formula	space group	case	functional	volume [Å³/atom]	experiment
monoclinic Pb4SnSe5	C2/m	-	GFN1-xTB (tight binding)	25.2	-
rhombohedral GaB3N3P	R3m	-	LDA	8.5	-
InGaAs2	Cmmm	-	r2SCAN	27.0	-
trigonal GeSi6C	P3m1	+1.5% biaxial strain in the (0001) plane	PET-MAD-S 1.6 (machine-learned potential)	18.4	-
monoclinic CSi2Ge2	Cm	-	PET-MAD-S 1.6 (machine-learned potential)	16.7	-
rhombohedral ordered MgS0.5Se0.5	R-3m	-1% biaxial strain in the (0001) plane	HSE06	18.6	-
tetragonal BeAg2GeS4	I-42m	-	HSE06	19.8	-
orthorhombic Lu2MnCo2	Immm	-	MACE-MPA-0 (machine-learned potential)	17.1	-
orthorhombic TaSi2 (tantalum disilicide)	Fddd	-	r2SCAN	14.6	TaSi2 (P6422): volume = 14.47 Å³/atom (diffraction)
monoclinic Ge5C3	Cm	-1% biaxial strain in the (001) plane	r2SCAN	14.3	-
tetragonal Sr2NbSnO6	I4/m	-	PET-OMat-S (machine-learned potential)	14.1	-
scheelite-type BaMoO4	I41/a	-	PBEsol	16.3	volume = 16.67 Å³/atom (298 K, diffraction)
CdSe	I4/m	-	PBEsol	33.5	CdSe (P63mc): volume = 28.05 Å³/atom (diffraction)
HfTaW4	Cmmm	-	HSE06	16.9	-
MgHfN2	I41/amd	+3.6% uniaxial strain along [100]	PBEsol	11.3	-
Li3Lu2ScPt3Si3	Imm2	-	HSE06	15.5	-